Computed values

| compound | symmetry | case | observed | method | remark | result |
|---|---|---|---|---|---|---|
| calcium cobalt vanadium oxide Ca₂CoVO₆ | Cm, monoclinic | - | - | PBE+U | - | E_f -2.48 eV per atom |
| Ti₄In₂NO | P3̄m1, trigonal | - | - | MACE-MPA-0 (machine-learned potential) | - | bulk modulus B 137 GPa |
| indium tantalum vanadium oxide In₂TaVO₈ | Amm2, orthorhombic | +1.2% uniaxial strain along [010] | - | PBEsol | - | mean atomic volume 14.2 Å3/atom |
| gadolinium gold gallium phosphide Gd₂Au₂GaP | P6̄m2, hexagonal | at 2 GPa | - | PBEsol | - | mean atomic volume 20.1 Å3/atom |
| Co-Ru compound CoRu | P6₃/mmc, hexagonal | - | - | LDA | doubtful: it includes the strain energy of another functional's geometry | E_f 0.22 eV per atom |
| vanadium nickel silicide VNiSi | F4̄3m, cubic | - | - | SevenNet-0 (machine-learned potential) | - | E_f -0.34 eV per atom |
| magnesium cadmium zinc sulfide MgCdZnS₃ | P3m1, trigonal | - | - | MACE-MPA-0 (machine-learned potential) | without LO-TO splitting | highest phonon wavenumber at q = 0 (without LO–TO splitting) 315 cm^-1 |
| hexagonal close-packed Ni | - | - | Ni (Fm-3m): shear modulus = 80 GPa, Young's modulus = 207 GPa | MACE-MPA-0 (machine-learned potential) | - | G_VRH 83.71 GPa; polycrystalline Young's modulus (Hill) 220.9 GPa; single-crystal elastic constant C11 331.7 GPa; single-crystal elastic constant C12 166.6 GPa; single-crystal elastic constant C13 118.0 GPa; single-crystal elastic constant C33 364.7 GPa |
| Sb₂Se₂Te | - | sheet, -1.5% biaxial strain in its plane | - | HSE06@PBE | - | calculated band gap 1.35 eV |
| indium aluminum antimonide InAlSb₂ | R3m, rhombohedral | +2.25% shear strain between [1-100] and [0001] | - | r2SCAN | without LO-TO splitting | highest phonon wavenumber at q = 0 (without LO–TO splitting) 311 cm^-1 |
| SnPbGeSiO₈ | P2, monoclinic | - | - | HSEsol | - | calculated minimum direct band gap 2.554 eV |
| tungsten platinum sulfide WPtS₄ | P6̄m2, hexagonal | +2% biaxial strain in the (0001) plane | - | LDA (VWN) | - | electronic DOS in a window of about ±0.2 eV centered on the Fermi energy 0.493 states/eV per atom |
| K-Hg compound KHg₂ | Imma, orthorhombic | -1.2% uniaxial strain along [100] | - | PBE | - | largest Hg–ligand distance in the first coordination shell 3.233 Å; avg. transverse strain εT 0.485 % |
| NaLiTa2O6 | R3 | - | - | LDA | - | mean atomic volume 10.9 Å3/atom |
| Ni₂NCl | P4̄m2, tetragonal | - | - | LDA | - | average vF 1.533 10⁵ m/s |
| Ga4Sb3Bi | P-4m2 | - | - | PBE | - | softest optical mode frequency at q = 0 (negative if unstable) 34.28 cm^-1 |
| SnWO5 | I4mm | - | - | PET-MAD-S 1.6 (machine-learned potential) | without LO-TO splitting | highest phonon wavenumber at q = 0 (without LO–TO splitting) 1033 cm^-1 |
| Pd₃Ir₃GeSi₂ | P6̄, hexagonal | - | - | MACE-MPA-0 (machine-learned potential) | - | bulk modulus B 216 GPa |
| monoclinic WO₃ | P2₁/c, monoclinic | -2% biaxial strain in the (001) plane | unstrained WO3 (P21/c): volume = 13.24 Å³/atom (diffraction) | PET-OMat-S (machine-learned potential) | doubtful | mean atomic volume 13.9 Å3/atom |
| scandium aluminum nitride ScAlN₂ | R3̄m, rhombohedral | - | - | PBE | - | a-axis length 3.057 Å; c-axis lattice parameter 14.82 Å; ρ 4.149 g/cm³; average nearest-neighbor distance 2.128 Å; minimum first-shell coordination distance d_min of N 2.100 Å; largest N–ligand distance in the first coordination shell 2.212 Å |
| In₂ClBr | - | sheet | - | r2SCAN | doubtful | ionization potential 5.29 eV |
| lead titanium niobium oxide Pb₂TiNbO₆ | P4/mmm, tetragonal | -4.5% uniaxial strain along [110] | - | MACE-MPA-0 (machine-learned potential) | - | mean atomic volume 13.1 Å3/atom |
| titanium aluminum nitride TiAl₃N₄ | P4̄3m, cubic | - | - | LAK | - | mean atomic volume 11.1 Å3/atom |
| Cd3ZnCrO6 | Cc | - | - | PBE+U | - | E_f -1.52 eV per atom |